Calculated properties

wurtzite MgTe, -1.5% (0001) biaxial strain
functional: LAK
theoretical energy gap: 3.24 eV
experiment: unstrained MgTe (β, wurtzite, P63mc): band gap = 3.49 eV (direct)

SrLaCu2P2 in P-3m1, trigonal
functional: PET-OMAD-S (machine-learned potential)
atomic volume: 19.7 A^3/atom

SiSe2 in C2221, orthorhombic
functional: PBEsol
remark: without LO-TO splitting
highest optical phonon frequency at Γ: 450 cm-1
experiment: SiSe2 (bulk chain structure of edge-sharing tetrahedra, Ibam): highest zone-centre phonon = 515 cm⁻¹ (Raman)

KReCl6 in R-3, rhombohedral
functional: r2SCAN+D3(BJ)-ATM
E_form: -1.25 eV/atom